Q: What does DFT (PBE) give for InGaAl2O6 (space group R3)?
A: The effective mass of electrons is 0.28 m0.

Q: What does DFT (r2SCAN) give for Sn2ZrTiO6 (space group P4mm, tetragonal) (remark: doubtful)?
A: The effective mass of electrons is 0.52 m0.

Task: estimate the DFT-LDA result for TaNbO5 (space group Pm, monoclinic) (-1% uniaxial strain along [001]) (remark: doubtful).
Answer: effective mass of electrons 0.59 m0

Task: estimate the DFT (PBEsol) result for a two-dimensional crystal of GaS.
Answer: effective mass of electrons 0.52 m0

Q: What does DFT (r2SCAN) give for a two-dimensional crystal of Sb2STe2?
A: The effective mass of electrons is 0.17 m0.

Task: estimate the SCAN result for Lu2InN3 (space group Immm).
Answer: effective mass of electrons 0.39 m0

Task: estimate the DFT (PBE) result for Cs2PtC2 (space group P-3m1, trigonal).
Answer: effective mass of electrons 0.35 m0

Q: What does WC give for Ge2TiSnO6 (space group P4mm)?
A: The effective mass of electrons is 0.48 m0.

Q: What does DFT (PBE) give for PbSc2TiO6 (space group R32, rhombohedral) (at 6 GPa)?
A: The effective mass of electrons is 1.85 m0.

Q: What does revPBE give for TiSiO4 (space group Cmmm)?
A: The effective mass of electrons is 0.86 m0.

Task: estimate the WC result for Mg3SSeTe (space group P3m1, trigonal).
Answer: effective mass of electrons 0.20 m0

Task: estimate the DFT (PBE) result for Zn2Sn2P3As (space group C2, monoclinic) (+1% biaxial strain in the (010) plane).
Answer: effective mass of electrons 0.03 m0

Q: What does DFT (PBE) give for Ga4B3P7 (space group Cm) (+3% uniaxial strain along [001])?
A: The effective mass of electrons is 0.33 m0.

Task: estimate the DFT (PBEsol) result for Cs4CdPb3Br12 (space group Im-3m, cubic) (+1.2% biaxial strain in the (001) plane).
Answer: effective mass of electrons 0.28 m0

Q: What does DFT (PBE) give for Mg4CdZnAs4 (space group Pm) (-0.5% biaxial strain in the (100) plane) (remark: doubtful: the k-points may have missed a band edge, or a crossing of bands)?
A: The effective mass of electrons is 0.20 m0.

Task: estimate the DFT (PBEsol) result for ScInN2 (space group P4/mmm, tetragonal) (+0.75% uniaxial strain along [001]).
Answer: effective mass of electrons 0.12 m0

Q: What does DFT (r2SCAN) give for Ga4ScAlN6 (space group Cm) (-1.2% uniaxial strain along [001])?
A: The effective mass of electrons is 0.23 m0.

Q: What does DFT (r2SCAN) give for ScAlNb2O8 (space group C222) (+1.2% biaxial strain in the (010) plane) (remark: doubtful)?
A: The effective mass of electrons is 0.53 m0.

In experiments on unstrained Tl3SbS3 (R3m), the electron mass is 0.12 m_e (10 K, from exciton line shapes in wavelength-modulated reflection).
Q: What does DFT (r2SCAN) give for Tl3SbS3 (space group R3m, rhombohedral) (+4.5% shear strain between [0001] and [1-100]) (remark: doubtful: the k-points may have missed a band edge, or a crossing of bands)?
A: The effective mass of electrons is 0.39 m0.

Task: estimate the r²SCAN+rVV10 result for InAlO3 (space group R3c).
Answer: effective mass of electrons 0.31 m0

Task: estimate the GFN1-xTB (tight binding) result for GeSi4 (space group R3m, rhombohedral) (-1.5% biaxial strain in the (0001) plane).
Answer: effective mass of electrons 0.34 m0

Q: What does DFT-LDA give for CdZn3Se2Te2 (space group Pm)?
A: The effective mass of electrons is 0.06 m0.

Q: What does DFT-LDA give for Sb4Se3S3 (space group Pmn21, orthorhombic) (-1.6% biaxial strain in the (010) plane) (remark: doubtful: the k-points may have missed a band edge, or a crossing of bands)?
A: The effective mass of electrons is 0.38 m0.

Task: estimate the r²SCAN+D3(BJ) result for GeSSe (space group P3m1, trigonal).
Answer: effective mass of electrons 0.31 m0